* MgCdZn2Se4 (space group Cm, monoclinic): PET-OMat-S (machine-learned potential) GH 20.88 GPa, Young's modulus (Voigt–Reuss–Hill average) 54.94 GPa, νH 0.316, isotropic aggregate VP 4.074 km s⁻¹, isotropic aggregate VS 2.114 km s⁻¹, Debye temperature ΘD from the average sound velocity 238.0 K
* YNi2Al3 (space group P6/mmm, hexagonal), aluminum-site silicon (site 1 of 2), 1 out of 18: DFT-HSE06 mean density of states in a window of roughly ±0.4 eV centred on EF 0.357 states/eV per atom
* In3AsSb2 (space group Cmc2_1, orthorhombic): DFT-r2SCAN E_f -0.1 eV/atom
* Sc3ZnAl2 (space group P4/mmm, tetragonal): DFT-PBEsol mean density of states in a window of roughly ±0.2 eV centred on EF 0.532 states/eV per atom, GH 48.81 GPa, Young's modulus (Voigt–Reuss–Hill average) 122.3 GPa, elastic stiffness c11 116.1 GPa, elastic stiffness c12 61.11 GPa, elastic stiffness c13 72.54 GPa
* NiCu4, slab model of the (110) surface, ≈8-Å-thick layer, film plane {210} in the underlying cubic frame, outermost Cu exchanged for Ru: DFT-HSE06 mean density of states in a window of roughly ±0.2 eV centred on EF 0.360 states/eV per atom, spin polarization near the Fermi level -26.83 %, highest spin moment of any atom 2.100 Bohr magnetons
* barium titanium oxide (BaTiO3) (space group C2/m, monoclinic): DFT-PBEsol volume 16 Å³/atom [experiment: BaTiO3 (R3m): volume 12.84 Å³/atom (diffraction)]
* Hf2V3Fe (space group P6_3/mmc, hexagonal): DFT-PBEsol K0 178 GPa
* FePt3 (space group I4/mmm), (100) surface, 3.9 Å film: DFT-r2SCAN surface energy 2.1 J m⁻²
* BeHgS2 (space group I-42d, tetragonal): WC calculated direct gap Eg,dir 1.433 eV
* barium iron tantalate (Ba2FeTaO6) (space group Fm-3m, cubic), iron-site manganese, 1 out of 4: DFT-PBEsol (remark: not the ground state; doubtful: the moment doesn't fit the electron count, so bands are partly filled on this k-mesh) total magnetic moment per cell 18.26 Bohr magnetons, highest spin moment of any atom 3.878 Bohr magnetons
* dhcp FeH (space group P63/mmc), Co substituting for Fe (site 1 of 2), 6.25% Co: rev-vdW-DF2 mean density of states in a window of roughly ±0.4 eV centred on EF 0.593 states/eV per atom, spin polarization near the Fermi level -36.61 %, total magnetic moment per cell 32.06 Bohr magnetons, highest spin moment of any atom 2.266 Bohr magnetons
* Cs2TaBr2I4 (space group C2/m): r2SCAN+D3(BJ) mean density of states in a window of roughly ±0.4 eV centred on EF 0.698 states/eV per atom